First-principles data

Li2 N2 Ti1 (space group P-3m1), [1-100] axis strained uniaxially by -1.2%
functional: r2SCAN meta-GGA
E_strain: 1.468 meV per atom
axial stress under uniaxial loading (tensile positive): -4.508 GPa

rutile SnO2, -3% biaxial strain parallel to (110)
functional: r2SCAN meta-GGA
theoretical smallest direct gap: 2.357 eV
expt.: unstrained SnO2 (rutile, P42/mnm): band gap 3.5 eV

Cu1 In1 La1 Sr1 (space group F-43m), at the lattice parameters of SrLaAuIn
functional: HSE12s
electronic density of states near the Fermi level (within about 0.2 eV): 0.677 states/eV per atom
Fermi-surface average of vF: 4.194 10⁵ m/s

Al3 Rh1 Ta2 (space group P63/mmc)
functional: r2SCAN+rVV10
cell volume per atom: 15 Å3/atom

Sc3 Si1 (space group Pm-3m), at the lattice parameters of Sc3Ga
functional: mBEEF
theoretical band gap: 0.0 eV

O3 Ru2 (space group C2/c)
functional: DFT-LDA
cell volume per atom: 10 Å3/atom

Cu2 Ge1 Se3 Te1 Zn1 (space group Cm)
functional: optB86b-vdW
remark: doubtful: it includes the strain energy of another functional's geometry
ΔEf: -0.3 eV per atom

Mg2SrWO6 (space group C2/m)
functional: r2SCAN meta-GGA
remark: without LO-TO splitting
highest Γ-point phonon frequency: 861 1/cm

Al2 La1 Pt3 (space group P6/mmm)
functional: DFT (PBEsol)
cell volume per atom: 18 Å3/atom

O4 Si1 Zn2 (space group Cmc21)
functional: r2SCAN+D4
cell volume per atom: 9 Å3/atom
expt.: O4 Si1 Zn2 (R-3): volume 12.52 Å³/atom (diffraction)

N1 S3 Sc4 (space group Cmmm)
functional: HSE06 hybrid DFT
ΔEf: -2.0 eV per atom

Hg3 Se2 Te2 Zn1 (space group R3m)
functional: Stillinger-Weber (force field)
K0: 48 GPa

Pb2MgSnTe4 (space group P2/m)
functional: DFT (PBEsol)
K0: 46 GPa

Mo5 Nb2 V1 (space group I4/mmm)
functional: PET-OMAD-S (machine-learned potential)
lowest zone-center optical phonon frequency (negative if imaginary): 157.7 1/cm

Al1 Os6 Si1 (space group P4/mmm)
functional: HSE06 hybrid DFT
electronic density of states near the Fermi level (within about 0.2 eV): 1.116 states/eV per atom

Ga4Sb3P (space group P-43m), -4.5% uniaxial strain along [111]
functional: DFT-LDA
lowest zone-center optical phonon frequency (negative if imaginary): 53.45 1/cm